| Crystal | Symmetry | System | Theory | Remark | V/N [Å3/atom] | experiment |
|---|---|---|---|---|---|---|
| trigonal SnZrHfSe6 | P312 | -1% biaxial strain in the (0001) plane | rVV10 | - | 26.1 | - |
| rhombohedral Pb2Ge3 | R-3m | - | r2SCAN | - | 29.0 | - |
| NbN | I41md | +2.4% biaxial strain in the (001) plane | r2SCAN | - | 11.3 | unstrained NbN (Fm-3m): volume 10.50 Å³/atom (diffraction) |
| rhombohedral AgNb2C | R-3m | - | HSE06 | - | 15.1 | - |
| CrB-type TaB | - | -0.8% biaxial strain in the (001) plane | r2SCAN | - | 11.1 | unstrained TaB (Cmcm): volume 11.21 Å³/atom (diffraction) |
| Pd10ZnAg | C2/m | - | r2SCAN | - | 15.0 | - |
| trigonal Ti2Ta2CN | P3m1 | - | PET-OMAD-S (machine-learned potential) | - | 12.9 | - |
| monoclinic GaLa2Si3 | C2 | - | r2SCAN | - | 22.2 | - |
| cubic SnBa2SbO6 | Fm-3m | - | PBEsol | - | 14.6 | - |
| cubic NiBaO3 | Pm-3m | - | HSE06 | doubtful | 12.3 | NiBaO3 (P63mc): volume 13.20 Å³/atom (diffraction) |
| rhombohedral Ga4Cu2Sc | R-3m | - | PBEsol | - | 15.5 | - |
| In2AsN | P4/mmm | - | r2SCAN | - | 18.1 | - |
| monoclinic HgCd3SSeTe2 | Cm | - | PET-OMAD-S (machine-learned potential) | - | 30.3 | - |
| tetragonal SnVTi2 | P4/mmm | - | PET-OMat-S (machine-learned potential) | - | 17.2 | - |
| tetragonal SrIn2F4 | I4/mmm | - | rVV10 | - | 19.0 | - |
| orthorhombic RuIrO4 | Cmmm | 1 + 1 superlattice | SevenNet-l3i5 (machine-learned potential) | - | 11.0 | - |
| ZnWO4 | P2/c | -1% uniaxial strain along [010] | MACE-MPA-0+D3(BJ) (machine-learned potential) | - | 11.3 | unstrained ZnWO4 (P2/c): volume 11.07 Å³/atom (293 K, diffraction) |
| W2Ni | I4/mcm | - | EAM (force field) | - | 14.3 | - |
| orthorhombic GeCl2 | Pnma | - | r2SCAN+D3(BJ) | - | 29.5 | - |
| HfNi5 | Cmmm | - | PBEsol | - | 11.8 | - |
| monoclinic SnLi2Na2O4 | C2/m | - | r2SCAN | - | 11.8 | - |
| orthorhombic ZrCaO3 | Cmcm | - | optB88-vdW | - | 12.8 | ZrCaO3 (Pm-3m): volume 12.99 Å³/atom (diffraction) |
| monoclinic InCu5 | C2/m | -1.5% biaxial strain in the (001) plane | r2SCAN | - | 12.8 | - |
| orthorhombic CSe2 | Cmce | at 4.5 GPa | PET-OMAD-S+D3(BJ) (machine-learned potential) | doubtful: it relaxed to a cell whose proportions differ from the given one's by over 8% | 19.6 | - |